DFT results

crystal; symmetry; observed; theory; average volume per atom [A^3/atom]
Ta₂NiS₅; Cmcm; -; PBE0; 22.3
Cs₂AgF₄; Cmce; Cs2AgF4 (I4/mmm): volume = 21.27 Å³/atom (diffraction); revPBE+D3; 22.8